{"compound": "GeTi₂C₂Sn", "space_group": "P3m1, No. 156", "method": "LAK", "calculated band-gap energy [eV]": 0.00}
{"compound": "AlBN2", "space_group": "P-3m1", "system": "at 0.5 GPa", "method": "PBE+D3(BJ)", "calculated band-gap energy [eV]": 2.00}
{"compound": "cubic Y2O3", "space_group": "Ia-3", "method": "r²SCAN", "calculated band-gap energy [eV]": 4.76, "expt.": "band gap 5.5 eV (bixbyite)"}
{"compound": "HfSiO₄", "space_group": "I4₁/amd, No. 141", "method": "WC", "calculated band-gap energy [eV]": 5.44, "expt.": "HfSiO4 (amorphous): band gap 6.0 eV"}
{"compound": "beta-WC", "system": "(110) in-plane biaxial strain of -1.5%", "method": "GGA-PBE", "calculated band-gap energy [eV]": 0.00, "expt.": "unstrained WC (cubic, Fm-3m): band gap 0 eV (a metal, no gap)"}
{"compound": "InGaAl2O6", "space_group": "Cm", "system": "-2% biaxial strain in the (010) plane", "method": "HSE", "calculated band-gap energy [eV]": 4.86}
{"compound": "Ta₂Nb₃C₂N₃", "space_group": "Amm2, No. 38", "method": "WC", "calculated band-gap energy [eV]": 0.00}
{"compound": "Ta₃VO₁₀", "space_group": "Pm, No. 6", "system": "(001) in-plane biaxial strain of +1.5%", "method": "PBE+U", "calculated band-gap energy [eV]": 1.72}
{"compound": "ordered Ge₀.₂₅Si₀.₇₅O₂", "space_group": "C2/m, No. 12", "system": "(001) in-plane biaxial strain of +0.5%", "method": "GGA-PBEsol", "calculated band-gap energy [eV]": 3.78}
{"compound": "Sc3YIn2Ga3Sb9", "space_group": "P31m", "method": "vdW-DF", "calculated band-gap energy [eV]": 0.00}
{"compound": "AlGaS₃", "space_group": "C2/m, No. 12", "method": "GGA-PBEsol", "calculated band-gap energy [eV]": 0.82}
{"compound": "InB3As4", "space_group": "P-43m", "method": "WC", "calculated band-gap energy [eV]": 0.00}
{"compound": "InGa3Se4", "space_group": "Cm", "system": "-1.6% biaxial strain in the (100) plane", "method": "HSE06@PBE", "calculated band-gap energy [eV]": 1.82}
{"compound": "Ga₄PAs₂Sb", "space_group": "Amm2, No. 38", "system": "lattice parameters set to Al₄PAs₂Sb values", "method": "r2SCAN+D3(BJ)-ATM", "calculated band-gap energy [eV]": 0.18}
{"compound": "HgMgSeTe", "space_group": "R3m, No. 160", "system": "applied [11-20]–[0001] shear of +2.25%", "method": "GLLB-SC", "calculated band-gap energy [eV]": 1.01}
{"compound": "In₂AlP₂As", "space_group": "Imm2, No. 44", "method": "PBE0@PBE", "calculated band-gap energy [eV]": 2.36}
{"compound": "GeSi₂N₄", "space_group": "Cc, No. 9", "system": "under uniaxial strain of +1.6% in the [100] direction", "method": "GGA-PBE", "calculated band-gap energy [eV]": 3.20}
{"compound": "Bi2S3", "space_group": "R-3m", "method": "PBE0@PBE", "calculated band-gap energy [eV]": 1.62, "expt.": "Bi2S3 (orthorhombic, Pnma): band gap 1.3 eV"}
{"compound": "BiSb₅Te₉", "system": "atomically thin sheet, uniaxial strain of +2% parallel to the shortest primitive vector", "method": "HSE06@PBE", "calculated band-gap energy [eV]": 0.96}
{"compound": "LaPt", "space_group": "Cmcm", "system": "on the lattice of ZrPt", "method": "GGA-PBE", "calculated band-gap energy [eV]": 0.00}
{"compound": "ZnSnCu₂O₄", "space_group": "I4mm, No. 107", "method": "rev-vdW-DF2", "calculated band-gap energy [eV]": 0.00}
{"compound": "Na₂SeO₃", "space_group": "P321, No. 150", "system": "(0001) in-plane biaxial strain of +2.25%", "method": "revPBE", "calculated band-gap energy [eV]": 4.12}
{"compound": "ordered In₀.₅Al₀.₅P", "space_group": "R3m, No. 160", "system": "lattice parameters set to GaAlP₂ values", "method": "GGA-PBE", "calculated band-gap energy [eV]": 1.17, "expt.": "In0.5Al0.5P (zincblende random alloy, F-43m): smallest direct gap 2.6 eV (film, low-temperature optical absorption)"}
{"compound": "ordered Zr₀.₅Hf₀.₅Se₂", "space_group": "P-4m2, No. 115", "method": "GGA-PBE", "calculated band-gap energy [eV]": 0.29}